Q: What does r²SCAN give for TaCu (space group No. 187)?
A: The basal-plane ρλ is 9.615 10⁻¹⁶ Ω m² and the ρ × λ parallel to the c axis is 10.25 10⁻¹⁶ Ω m².

Q: What does PBEsol give for stannite Cu2MnSnS4 (space group I-42m) (+1.5% biaxial strain in the (110) plane, other dimensions held)?
A: The magnetization M is 0.60 μB/atom.
Experiment gives unstrained Cu2MnSnS4 (I-42m) a saturation moment per atom of 0.5875 μB (in a saturating field, 1.4 K, vibrating-sample magnetometry).

Task: estimate the PET-MAD-S 1.6 (machine-learned potential) result for B1 titanium(IV) carbide (+0.75% uniaxial strain along [001]).
Answer: lowest optical-branch frequency at the BZ center (negative for an imaginary mode) 447.3 cm⁻¹

Task: estimate the r²SCAN result for Mg2Ge2P3N (space group C2).
Answer: isotropic shear modulus μ (Hill approximation) 41.43 GPa, Young's modulus E in the Hill approximation 107.0 GPa, ω$_{max}$(Γ) of the simulation cell 596.7 cm⁻¹, ΔE$_{mix}$ vs. I$\bar{4}$2d MgGeP$_{2}$ and I$\bar{4}$2d MgGeN$_{2}$ 80.42 meV/atom, Poisson's ratio ν$_{H}$ in the Hill approximation 0.291 and polycrystalline longitudinal elastic wave velocity v$_{l}$ 6.504 km s⁻¹

Q: What does HSE06 give for Mg$_{2}$GaGe (space group No. 5)?
A: The mean atomic volume is 20.0 Å³ per atom.

Task: estimate the r²SCAN result for bridgmanite (MgSiO3) (space group Pnma).
Answer: ε(0) 16.4
In the lab, MgSiO3 (enstatite, Pbca) shows a static permittivity of 8.23.

Q: What does HSE06 give for Ni2CuAl3 (space group Cmmm)?
A: The elastic Debye temperature θ$_{D}$ is 514.9 K.

Q: What does r²SCAN give for Al2CS (space group I-42d)?
A: The crystal density is 2.682 g cm⁻³, the avg. NN distance r$_{NN}$ is 2.059 angstrom, the lattice parameter a is 5.009 angstrom, the unit-cell parameter c is 9.676 angstrom and the ⟨d⟩ from the S site to its 4 NNs is 2.378 angstrom.

Q: What does PBEsol give for MgTe (space group P42/mnm) (at 0.5 GPa)?
A: The average high-frequency dielectric constant is 5.359, the zero-frequency electronic refractive index (directional average) is 2.315 and the birefringence (n$_{e}$ − n$_{o}$) is 0.000.

Task: estimate the r²SCAN result for Ga$_{3}$AlB$_{3}$N$_{7}$ (space group No. 160) (at 4 GPa).
Answer: lowest optical-branch frequency at the BZ center (negative for an imaginary mode) 83.28 cm⁻¹

Task: estimate the MGGAC result for infinite-layer SrCuO2 (space group P4/mmm) (+2.4% uniaxial strain along [110]).
Answer: mean density of states in a window of roughly ±0.2 eV centred on E$_{F}$ 0.183 states/eV per atom and mean magnitude of the group velocity on the Fermi surface 6.628 10⁵ m/s

Task: estimate the LAK result for TiCrNiAl (space group F-43m) (+1.2% uniaxial strain along [001]).
Answer: magnetization M 1.25 μB/atom

Task: estimate the MS-PBEl result for V$_{3}$WSi$_{2}$C$_{2}$ (space group No. 156).
Answer: formation energy per atom -0.37 eV atom⁻¹

Task: estimate the r²SCAN result for NaHS (space group P21/m).
Answer: mean atomic volume 17.0 Å³ per atom

Task: estimate the vdW-DF2 result for AcSBr (space group P4/nmm) (+2.4% uniaxial strain along [001], other dimensions held).
Answer: calculated minimum direct energy gap 3.321 eV

Q: What does PBEsol give for chalcopyrite zinc silicon nitride (+1.2% biaxial strain in the (001) plane)?
A: The mean atomic volume is 10.3 Å³ per atom.